NiVP(110) surface (#216), 3.8 Å thick layer by PBEsol (remark: doubtful) => largest on-site spin moment 1.653 μB
strontium nickel tungstate (#87) by PBE => largest on-site spin moment 1.632 μB [expt.: ordered moment = 1.9 μB (for Ni, give or take 0.2, at 1.5 K, by neutron diffraction, on a powder)]
NaCrF4 (P2/m) by HSEsol => largest on-site spin moment 2.380 μB
Al2GaPAs2 (#156), neutral native P interstitial, 24-atom supercell by r2SCAN => largest on-site spin moment 0.159 μB
Ni2MgO3(10-10) surface (#164), 10.3 Å thick layer by PBEsol (remark: doubtful) => largest on-site spin moment 1.434 μB
NiFe (P-6m2), (11-20) surface, 7.4 Å film by PBEsol => largest on-site spin moment 2.942 μB
manganese thiochromite (#141) by LDA (remark: doubtful: the moment doesn't fit the electron count, so bands are partly filled on this k-mesh) => largest on-site spin moment 3.361 μB [expt.: MnCr2S4 (Fd-3m): ordered moment = 4.7 μB (for Mn, at 4.2 K, by neutron diffraction)]
chromium silicon tritelluride (#148) by WC => largest on-site spin moment 2.849 μB [expt.: ordered moment = 2.86 μB (layered rhombohedral, single crystal, for Cr, 2 K, dc magnetization)]